DFT results

When S incorporated on the F sublattice (SF) in SrCrF₄ (strontium chromium fluoride) (I4/mcm, #140) (1 out of 16) is calculated with r2SCAN, the computed largest spacing between adjacent energy levels near the Fermi level is 1.409 eV and the computed HOMO-LUMO energy gap ΔEHL is 1.409 eV.
We ran HISS on Br incorporated on the I sublattice (BrI) (site 1 of 2) in a sheet of zirconium(II) iodide (ZrI₂) (1 out of 24) (remark: doubtful: the step to a band edge, which was taken from another method's bands, may not hold here) and found that its computed largest spacing between adjacent energy levels near the Fermi level is 0.831 eV and its computed HOMO-LUMO energy gap ΔEHL is 0.831 eV.
When Si substituting for Ga in Ga2SSe2 (I41md) (1 in 12) is calculated with HLE16, the computed largest spacing between adjacent energy levels near the Fermi level is 1.885 eV and the computed HOMO-LUMO energy gap ΔEHL is 0.000 eV.
When In substituting for Cd (site 1 of 3) in Cd3HgZn2S6 (P3m1) (1 in 12) is calculated with HSE06, the computed largest spacing between adjacent energy levels near the Fermi level is 1.326 eV and the computed HOMO-LUMO energy gap ΔEHL is 0.000 eV.
When Ni incorporated on the Zn sublattice (NiZn) in zinc telluride (ZnTe) (P6₄22, #181) (1 out of 12) is calculated with HSE06 (remark: doubtful), the computed largest spacing between adjacent energy levels near the Fermi level is 0.549 eV. Experiment gives undoped ZnTe (cubic, F-43m) a band gap of 2.2 eV (298 K).
When N incorporated on the O sublattice (NO) (next to 1 Cd and 3 Zn) in CdZn₄O₅ (cadmium zinc oxide) (I4̄, #82) (1 out of 15) is calculated with HSE06, the computed largest spacing between adjacent energy levels near the Fermi level is 1.529 eV, the computed HOMO-LUMO energy gap ΔEHL is 1.529 eV, the net magnetic moment of the simulation cell (spin only) is 1 μB and the maximum spin magnetic moment on a single atom is 0.615 μB.
When As incorporated on the In sublattice (AsIn) in thortveitite-type indium digermanate (1 out of 6) is calculated with HSE06, the computed largest spacing between adjacent energy levels near the Fermi level is 3.292 eV and the computed HOMO-LUMO energy gap ΔEHL is 3.292 eV. In experiments on undoped In2Ge2O7 (C2/m), the band gap is 4.43 eV.
When silver gallate (AgGaO₂) (Pna2₁, #33) is calculated with DD-r2SCANH, the computed largest spacing between adjacent energy levels near the Fermi level is 2.522 eV and the computed HOMO-LUMO energy gap ΔEHL is 2.522 eV. Experimentally, it has a band gap of 2.19 eV (powder).
When CsSc3Cu2Te6 (C2/m) is calculated with HISS, the computed largest spacing between adjacent energy levels near the Fermi level is 1.194 eV and the computed HOMO-LUMO energy gap ΔEHL is 1.194 eV.
We ran r2SCAN+D3(BJ)-ATM on spinel ZnGa2O4 (Fd-3m) and found that its computed largest spacing between adjacent energy levels near the Fermi level is 3.277 eV and its computed HOMO-LUMO energy gap ΔEHL is 3.277 eV.
When strontium monofluorophosphate (SrPO₃F) (P2₁/c, #14) is calculated with DD-RSH-CAM, the computed largest spacing between adjacent energy levels near the Fermi level is 10.34 eV and the computed HOMO-LUMO energy gap ΔEHL is 10.34 eV.
When Mg incorporated on the Ge sublattice (MgGe) (site 1 of 2) in germanium disulphide (GeS₂) (Fdd2, #43) (1 out of 12) is calculated with r2SCAN, the computed largest spacing between adjacent energy levels near the Fermi level is 1.919 eV and the computed HOMO-LUMO energy gap ΔEHL is 0.631 eV. Experiment gives undoped GeS2 (amorphous) an optical gap of 3.07 eV (298 K, Tauc gap).
When Y substituting for Zr (next to 2 S and 4 Se) in HfZr3S3Se5 (Cm) (1 in 6) is calculated with HSE06+D3(BJ), the computed largest spacing between adjacent energy levels near the Fermi level is 1.056 eV and the computed HOMO-LUMO energy gap ΔEHL is 0.000 eV.
When Sb incorporated on the Mg sublattice (SbMg) in Mg₂HgZnSe₄ (magnesium mercury zinc selenide) (I4̄2m, #121) (1 out of 8) is calculated with TASK, the computed largest spacing between adjacent energy levels near the Fermi level is 1.191 eV and the computed HOMO-LUMO energy gap ΔEHL is 0.000 eV.
We ran PBEsol on a neutral native Br interstitial (Brᵢ) in Rb₂NaScBr₆ (rubidium sodium scandium bromide) (I4/m, #87) (30-atom simulation cell) and found that its computed largest spacing between adjacent energy levels near the Fermi level is 2.370 eV and its computed HOMO-LUMO energy gap ΔEHL is 0.354 eV.
We ran LDA on Ir substituting for Co in Be4CoAl (F-43m) (1 in 8) and found that its computed largest spacing between adjacent energy levels near the Fermi level is 0.488 eV and its computed HOMO-LUMO energy gap ΔEHL is 0.488 eV.